First-principles data

formula & symmetry & system & observed & method & remark & enthalpy of formation [eV/atom] \\
\hline
PtPdTe$_2$Se$_2$ & Pm & - & - & MACE-MPA-0 (machine-learned potential) & doubtful: it includes the strain energy of another functional's geometry & -0.34 \\
ordered Sc$_{0.6}$In$_{0.2}$Al$_{0.2}$N & Imm2 & - & - & r²SCAN & - & -1.51 \\
Janus PtSSe & P3m1 & sheet, 1 layer & - & DFT-LDA & doubtful: it includes the strain energy of another functional's geometry & -0.37 \\
Ca$_2$WSeO$_8$ & I$\bar{4}$ & - & - & r²SCAN & doubtful: it includes the strain energy of another functional's geometry & -2.33 \\
Ga4Sb2AsP & P-42m & - & - & LAK & - & -0.35 \\
SnPbSi$_3$Ge$_5$ & Cm & - & - & GGA-PBEsol & doubtful: it includes the strain energy of another functional's geometry & 0.12 \\
ordered RuP$_{0.5}$Sb$_{0.5}$ & Pmn2$_1$ & - & - & PET-OMAD-S (machine-learned potential) & - & -0.30 \\
Hg$_2$Zn$_4$Se$_5$Te & P3m1 & - & - & WC & doubtful: it includes the strain energy of another functional's geometry & -0.40 \\
alpha-MoTe$_2$ & - & - & MoTe2 (P21/m): formation enthalpy = -84 kJ/mol (powder, 298.15 K, quoted from O'Hare and Hope) & vdW-DF-cx & doubtful: it includes the strain energy of another functional's geometry & -0.21 \\
Ta$_2$CSe & P$\bar{6}$m2 & - & - & GGA-PBE & - & -0.41 \\
MoRu$_3$ & P6$_3$/mmc & - & - & PET-MAD-S 1.6 (machine-learned potential) & - & -0.08 \\
RuRhCoAl$_3$ & Amm2 & - & - & r²SCAN & - & -0.83 \\
Cd$_6$Mg$_5$HgS$_6$Te$_6$ & P31m & - & - & GGA-PBEsol & - & -0.65 \\
ordered In$_{0.5}$Al$_{0.5}$As & P3m1 & - & - & MACE-MPA-0+D3(BJ) (machine-learned potential) & - & -0.27 \\
Sn$_2$PtS$_3$Se$_3$ & Cm & - & - & GGA-PBE & doubtful: it includes the strain energy of another functional's geometry & -0.34 \\
IrRhPt$_2$O$_8$ & Immm & - & - & optB86b-vdW & doubtful: it includes the strain energy of another functional's geometry & -0.81 \\
sulvanite-type Cu$_3$VSe$_4$ & - & - & - & DFT-LDA & - & -0.45 \\
MoAlGe & P3$_2$12 & - & - & DFT-LDA & doubtful: it includes the strain energy of another functional's geometry & -0.32 \\
Ti2AlGaO6 & R3 & - & - & MACE-MPA-0 (machine-learned potential) & - & -2.70 \\
tarbuttite (HZn$_2$PO$_5$) & - & - & - & RPBE & doubtful: it includes the strain energy of another functional's geometry & -1.57 \\
PdNb2SeS5 & - & sheet & - & PET-OMat-S (machine-learned potential) & - & -0.80 \\
ordered In$_6$P$_3$As$_{1.5}$Sb$_{0.5}$Bi & P1 & - & - & PET-OMat-S (machine-learned potential) & - & -0.13 \\
Fe2PBr & P4mm & - & - & DFT-LDA & doubtful: it includes the strain energy of another functional's geometry & -0.10 \\
ordered In$_{0.5}$Al$_{1.5}$O$_3$ & R3 & - & - & r²SCAN & doubtful: it includes the strain energy of another functional's geometry & -2.94 \\